Calculated properties

Al$_{3}$In [Pm$\bar{3}$m] | LDA | lowest zone-center optical phonon frequency (negative if imaginary) 82.38 cm^-1
layered hexagonal ScN | GGA-PBE (remark: doubtful) | lowest zone-center optical phonon frequency (negative if imaginary) 230.3 cm^-1 | mean high-frequency relative permittivity 7.877 | directionally averaged long-wavelength refractive index 2.807; vs expt.: ScN (Fm-3m): electronic permittivity 8.3 (film, spectroscopic ellipsometry), refractive index 2.46
TiO2 [P3221], +1.6% biaxial strain in the (0001) plane, other dimensions held | rev-vdW-DF2 | lowest zone-center optical phonon frequency (negative if imaginary) 43.13 cm^-1
HfZr3Si8 [C222] | PET-MAD-S 1.6 (machine-learned potential) | lowest zone-center optical phonon frequency (negative if imaginary) 104.2 cm^-1